PET-OMAD-S+D3(BJ) (machine-learned potential) gives GaSr$_2$P$_2$O$_8$F$_2$ (P2$_1$/c) (ε$_{biax}$ = -0.75% in the (001) plane) (remark: without LO-TO splitting) a top optical phonon of 1055 cm-1. SevenNet-0 (machine-learned potential) gives Cu$_2$ZnBaP$_2$ (P$\bar{3}$m1) (remark: without LO-TO splitting) a top optical phonon of 267 cm-1. DFT-HSE06 gives Mo$_5$Nb$_3$ (P4/mmm) (remark: without LO-TO splitting) a top optical phonon of 279 cm-1. BEEF-vdW gives GaAl$_4$Pt (P4/mmm) (remark: without LO-TO splitting) a top optical phonon of 313 cm-1. PET-OMat-S (machine-learned potential) gives PtRu$_2$Nb (P4/mmm) (remark: without LO-TO splitting) a top optical phonon of 194 cm-1. SevenNet-l3i5 (machine-learned potential) gives AuPdLa$_2$O$_6$ (R$\bar{3}$) (remark: without LO-TO splitting) a top optical phonon of 463 cm-1. DFT-HSE06 gives ZnRu$_2$W (P4/mmm) (remark: without LO-TO splitting) a top optical phonon of 235 cm-1. PET-OMAD-S (machine-learned potential) gives AlRuMg$_2$ (P6$_3$/mmc) (remark: without LO-TO splitting) a top optical phonon of 357 cm-1. DFT-PBEsol predicts that InCo$_2$Ge (Fm$\bar{3}$m) (remark: without LO-TO splitting) has a top optical phonon of 216 cm-1. rVV10 predicts that C$_{14}$H$_{16}$Cu$_2$N$_8$S$_4$ (P$\bar{1}$) (under an applied pressure of 1 GPa) (remark: without LO-TO splitting) has a top optical phonon of 3465 cm-1. DFT-PBEsol predicts that nickeline (NiAs) (P6$_3$/mmc) (+3% biaxial (10$\bar{1}$0) strain at constant perpendicular cell length) (remark: without LO-TO splitting) has a top optical phonon of 251 cm-1. DFT (LDA) gives CdInCsCl$_6$ (P312) (remark: without LO-TO splitting) a top optical phonon of 278 cm-1. MACE-MPA-0 (machine-learned potential) gives In$_2$Ag$_2$Au$_7$ (Immm) (remark: without LO-TO splitting) a top optical phonon of 135 cm-1. rev-vdW-DF2 gives NaCaTlSn (F-43m) (remark: without LO-TO splitting) a top optical phonon of 162 cm-1. rigid-ion Morse (force field) predicts that Sn$_2$CaO$_5$ (C2/c) (remark: without LO-TO splitting) has a top optical phonon of 833 cm-1. MACE-MPA-0 (machine-learned potential) gives Ti2Ta2Ru2Co3Ni3 (P1) (remark: without LO-TO splitting) a top optical phonon of 353 cm-1. SevenNet-l3i5+D3(BJ) (machine-learned potential) predicts that Ta$_2$Pb$_2$BaO$_8$ (R3m) (remark: without LO-TO splitting) has a top optical phonon of 896 cm-1. vdW-DF-cx gives Au$_2$TeBr$_6$ (R$\bar{3}$) (remark: without LO-TO splitting) a top optical phonon of 190 cm-1. PET-OMAD-S (machine-learned potential) gives MoPb$_3$O$_6$ (C2/m) (remark: without LO-TO splitting) a top optical phonon of 716 cm-1. DFT-PBEsol gives NaNCO (R3m) (under an applied pressure of 4 GPa) (remark: without LO-TO splitting) a top optical phonon of 2314 cm-1. HSE06+D3(BJ) predicts that C$_{26}$H$_{18}$Se$_2$ (P$\bar{1}$) (under an applied pressure of 1 GPa) (remark: without LO-TO splitting) has a top optical phonon of 3253 cm-1. DFT-PBEsol gives ScBN$_2$ (P3m1) (remark: without LO-TO splitting) a top optical phonon of 1064 cm-1. SevenNet-0 (machine-learned potential) gives Ta$_2$CaKO$_6$ (Cmmm) (remark: without LO-TO splitting) a top optical phonon of 702 cm-1. SevenNet-0 (machine-learned potential) gives TlInH$_6$ (Fm$\bar{3}$m) (remark: without LO-TO splitting) a top optical phonon of 1964 cm-1. rVV10 gives HfZrSe$_2$Te$_2$ (P2/m) (remark: without LO-TO splitting) a top optical phonon of 214 cm-1. PET-MAD-S 1.6 (machine-learned potential) gives Bi$_2$SnCd (Fm$\bar{3}$m) (remark: without LO-TO splitting) a top optical phonon of 76 cm-1. PET-OMat-S+D3(BJ) (machine-learned potential) gives Ba2Au4Sn2SeS5Te2 (P1) (remark: without LO-TO splitting) a top optical phonon of 323 cm-1. DFT-PBEsol predicts that GaIr$_3$Mg$_2$ (R$\bar{3}$m) (remark: without LO-TO splitting) has a top optical phonon of 327 cm-1. DFT-r2SCAN gives GeSiO$_3$ (P2/c) (remark: without LO-TO splitting) a top optical phonon of 1194 cm-1. PET-OMat-S (machine-learned potential) gives Mg4Ti4FeRu3Ni4 (P-43m) (remark: without LO-TO splitting) a top optical phonon of 362 cm-1. MACE-MPA-0 (machine-learned potential) predicts that Cu$_2$RhTi (I4/mmm) (remark: without LO-TO splitting) has a top optical phonon of 260 cm-1. DFT (LDA) predicts that tiemannite (HgSe) (remark: without LO-TO splitting) has a top optical phonon of 137 cm-1. Measurements on it find a highest zone-centre phonon of 132 cm⁻¹ (far-infrared reflectivity).